Computed values

1. MnCo3Pt2Pd2 (space group Pmmm): LDA magnetic moment 0.90 Bohr magnetons per atom
2. WMo (space group Ama2), +3.6% biaxial strain in the (010) plane, other dimensions held: PET-OMAD-S (machine-learned potential) strain energy 73.73 meV per atom, mean in-plane stress (negative in compression) 19.32 GPa
3. silicon(IV) oxide (space group P6522), uniaxially strained by +1.5% along [0001], zero transverse strain: GGA-PBEsol average nearest-neighbor distance ⟨d_NN⟩ 1.618 Å, shortest O–X distance (X in the first shell) 1.618 Å, first-shell O bond distance (max.) 1.618 Å
4. 4H diamond (C) (space group P63/mmc): GFN1-xTB (tight binding) (remark: without LO-TO splitting) highest optical phonon frequency at Γ 1325 cm-1 [measured: C (diamond, Fd-3m): highest zone-centre phonon 1332 cm⁻¹ (single crystal, T2g, Raman)]
5. hafnium titanium iodide HfTiI8 (space group C2): LDA directionally averaged hole effective mass (harmonic mean) 0.588 m0
6. Pb2ZnS2Te (space group I4mm), at 4.5 GPa: GGA-PBE volume 26.4 Å^3/atom
7. B20 NiSi (space group P213), +1.2% biaxial strain in the (001) plane: CHGNet 0.3.0 (machine-learned potential) volume 11.5 Å^3/atom [measured: unstrained NiSi (Pnma): volume 12.10 Å³/atom (diffraction)]
8. cadmium zinc telluride CdZn3Te4 (space group Amm2), +2.4% uniaxial strain parallel to [001]: HSE06@PBE calculated min. direct gap 1.550 eV
9. manganese monosulfide (space group Fm-3m): HSE03 (remark: not the ground state) magnetic moment 2.48 Bohr magnetons per atom
10. Mg-Pb compound MgPb (space group Pmma), ε_biax = +3% in the (001) plane: GGA-PBE average DOS within approximately ±0.2 eV of the Fermi level 0.431 states/eV per atom, mean in-plane stress (negative in compression) 1.072 GPa
11. Fe-Co-Ni compound Fe2CoNi2 (space group I4mm): GGA-PBEsol highest spin magnetic moment among all atomic sites 2.372 μB
12. Cr2WAlN4 (space group P3m1): GGA-PBE (remark: doubtful: it includes the strain energy of another functional's geometry) formation enthalpy -0.50 eV/atom
13. zirconium oxide (space group P42/nmc): GGA-PBE volume 11.6 Å^3/atom [measured: volume 11.13 Å³/atom (diffraction)]
14. SMoO6 (space group P4/mmm), at p = 5 GPa: MACE-MPA-0 (machine-learned potential) volume 11.8 Å^3/atom [measured: SMoO6 (C2/c) at ambient pressure: volume 14.02 Å³/atom (diffraction)]
15. GaInPSb (space group P3m1): GGA-PBE average DOS within approximately ±0.2 eV of the Fermi level 0.160 states/eV per atom, avg. Fermi velocity v_F 3.436 10⁵ m/s
16. Zn6SeS2Te3 (space group P31m): LDA formation enthalpy -0.44 eV/atom
17. Ag-Cu-Sn compound Ag2CuSn (space group P21/m): PET-OMat-S (machine-learned potential) lowest q = 0 optical phonon frequency ν_opt (minus sign if imaginary) 59.01 cm-1
18. Si4C3Ge (space group P3m1): SevenNet-l3i5 (machine-learned potential) (remark: doubtful: it includes the strain energy of another functional's geometry) formation enthalpy 0.03 eV/atom
19. Nb-Co-Cu-Sn compound Nb2CoCuSn2 (space group P3m1), +4.5% uniaxial strain parallel to [1-100]: GGA-PBEsol average lateral strain -2.693 %
20. gold manganese antimonide AuMnSb (space group I-4m2): LDA calculated bandgap energy 0.00 eV
21. titanium niobium oxide TiNb3O8 (space group Immm): MACE-MPA-0 (machine-learned potential) volume 11.9 Å^3/atom
22. lead zirconium oxide Pb3Zr2O7 (space group I4/mmm), at p = 6 GPa: MACE-MPA-0 (machine-learned potential) volume 15.0 Å^3/atom
23. Cr3PtN (space group Pm-3m), +1.2% biaxial strain in the (111) plane: GGA-PBEsol average DOS within approximately ±0.2 eV of the Fermi level 1.353 states/eV per atom, degree of spin polarisation around E_F 5.75 %, highest spin magnetic moment among all atomic sites 0.382 μB, strain energy 5.010 meV per atom, mean in-plane stress (negative in compression) 6.154 GPa
24. WSn4S2Se8 (space group P3m1): HSE calculated bandgap energy 0.00 eV
25. Sn2SSe3, 2D sheet: WC calculated bandgap energy 0.78 eV
26. Fe2SeTe (space group Pmmn), -2.4% uniaxial strain parallel to [001]: GGA-PBEsol magnetic moment 0.75 Bohr magnetons per atom
27. LaBa2AsO6 (space group Fm-3m): LDA (remark: doubtful: it includes the strain energy of another functional's geometry) formation enthalpy -2.86 eV/atom
28. zirconium tungsten oxide ZrWO5 (space group Amm2): r²SCAN directionally averaged hole effective mass (harmonic mean) 2.644 m0
29. hafnium zirconium oxide HfZr3O8 (space group P-4m2), ε_biax = +1.5% in the (001) plane: PW91 calculated min. direct gap 3.918 eV
30. potassium lead tin iodide K2PbSnI6 (space group P4/mmm): GGA-PBE (remark: without LO-TO splitting) highest optical phonon frequency at Γ 112 cm-1
31. CsCl-type iron rhodium: GGA-PBEsol bulk modulus K 228 GPa
32. Al4TeSe2S (space group P3m1), +1.5% biaxial strain in the (0001) plane: PBE+D3(BJ) volume 25.6 Å^3/atom